{"compound": "Bi4Si5O14(AsO4)", "space_group": "Pm", "method": "hybrid DFT (HSE06)", "cell volume per atom [Å³ per atom]": 14.3}
{"compound": "Ag8Hg16In7RhSe32", "space_group": "P1", "method": "r²SCAN+rVV10", "cell volume per atom [Å³ per atom]": 27.8}
{"compound": "Y2B3C2", "space_group": "Cmmm", "method": "DFT (r2SCAN)", "cell volume per atom [Å³ per atom]": 12.1, "observed": "volume = 12.16 Å³/atom (diffraction)"}
{"compound": "LiSc2Au3", "space_group": "P-3m1", "method": "DFT (r2SCAN)", "cell volume per atom [Å³ per atom]": 18.2}
{"compound": "Cu11Mn13O32", "space_group": "C2/m", "method": "r²SCAN+U", "cell volume per atom [Å³ per atom]": 10.3}
{"compound": "Cu3AsS4", "space_group": "P-43m", "method": "DFT (r2SCAN)", "cell volume per atom [Å³ per atom]": 18.2, "observed": "Cu3AsS4 (Pmn21): volume = 18.46 Å³/atom (diffraction)"}
{"compound": "SrTi7Ta8C16", "space_group": "P-1", "method": "DFT (PBEsol)", "cell volume per atom [Å³ per atom]": 10.9}
{"compound": "SrCaSn", "space_group": "Pnma", "method": "DFT (r2SCAN)", "cell volume per atom [Å³ per atom]": 35.0, "observed": "volume = 35.12 Å³/atom (diffraction)"}
{"compound": "Sc2Co2Al", "space_group": "Immm", "method": "DFT (r2SCAN)", "cell volume per atom [Å³ per atom]": 15.9}
{"compound": "Cu23NiO24", "space_group": "P-1", "method": "r²SCAN+U", "cell volume per atom [Å³ per atom]": 10.8}
{"compound": "Ti36H", "space_group": "P-3m1", "system": "no spin", "method": "r²SCAN+rVV10", "cell volume per atom [Å³ per atom]": 16.7}
{"compound": "NaInW2O8", "space_group": "P2/c", "method": "DFT (r2SCAN)", "cell volume per atom [Å³ per atom]": 12.3, "observed": "volume = 12.27 Å³/atom (diffraction)"}
{"compound": "NaHf3N4", "space_group": "C2/m", "method": "DFT (r2SCAN)", "cell volume per atom [Å³ per atom]": 11.8}
{"compound": "ZnZrF6", "space_group": "R-3", "method": "DFT (r2SCAN)", "cell volume per atom [Å³ per atom]": 14.9}
{"compound": "CaYScO4", "space_group": "Pnma", "method": "hybrid DFT (HSE06)", "cell volume per atom [Å³ per atom]": 12.6}
{"compound": "BaTi2As2O", "space_group": "P4/mmm", "method": "DFT-LDA", "cell volume per atom [Å³ per atom]": 18.7}
{"compound": "hcp Cu", "space_group": "P63/mmc", "method": "r²SCAN+rVV10", "cell volume per atom [Å³ per atom]": 11.3, "observed": "Cu (Fm-3m): volume = 11.81 Å³/atom (diffraction)"}
{"compound": "Nb5In", "space_group": "P4/mmm", "method": "DFT (r2SCAN)", "cell volume per atom [Å³ per atom]": 18.6}
{"compound": "Ba3Mn2RuO9", "space_group": "R3m", "method": "DFT (r2SCAN)", "cell volume per atom [Å³ per atom]": 13.3}
{"compound": "Be16Ge8Si7CP32", "space_group": "I-4", "method": "r²SCANh", "cell volume per atom [Å³ per atom]": 16.7}
{"compound": "BaMgGe", "space_group": "P4/nmm", "method": "r²SCAN+rVV10", "cell volume per atom [Å³ per atom]": 28.3, "observed": "volume = 28.42 Å³/atom (diffraction)"}
{"compound": "RbCuPtSe5", "space_group": "P21/m", "method": "r²SCAN+rVV10", "cell volume per atom [Å³ per atom]": 25.0}
{"compound": "HgAu2Se2", "space_group": "C2/m", "method": "optB86b-vdW", "cell volume per atom [Å³ per atom]": 26.2}
{"compound": "Na2AgSc3Se6", "space_group": "P-31m", "method": "r²SCAN+rVV10", "cell volume per atom [Å³ per atom]": 22.2}
{"compound": "Ba2SrIr", "space_group": "Immm", "method": "r²SCAN+rVV10", "cell volume per atom [Å³ per atom]": 45.2}
{"compound": "Ga7AlRh8F48", "space_group": "R-3", "method": "r²SCAN0", "cell volume per atom [Å³ per atom]": 11.5}
{"compound": "CdIn2Te4", "space_group": "R-3m", "method": "r²SCAN+rVV10", "cell volume per atom [Å³ per atom]": 29.9, "observed": "CdIn2Te4 (I-4): volume = 34.10 Å³/atom (diffraction)"}
{"compound": "CeMg2Rh", "space_group": "Cmcm", "system": "nonmagnetic calculation", "method": "DFT (r2SCAN)", "cell volume per atom [Å³ per atom]": 21.9}
{"compound": "HfB12", "space_group": "Fm-3m", "method": "r²SCAN+rVV10", "cell volume per atom [Å³ per atom]": 7.7}
{"compound": "Hf4Zn2N", "space_group": "Fd-3m", "method": "r²SCAN+rVV10", "cell volume per atom [Å³ per atom]": 16.4}
{"compound": "Ba3LaO4", "space_group": "C2/m", "method": "DFT (r2SCAN)", "cell volume per atom [Å³ per atom]": 19.9}
{"compound": "Zn3WN4", "space_group": "Pmn21", "method": "DFT-LDA", "cell volume per atom [Å³ per atom]": 11.7}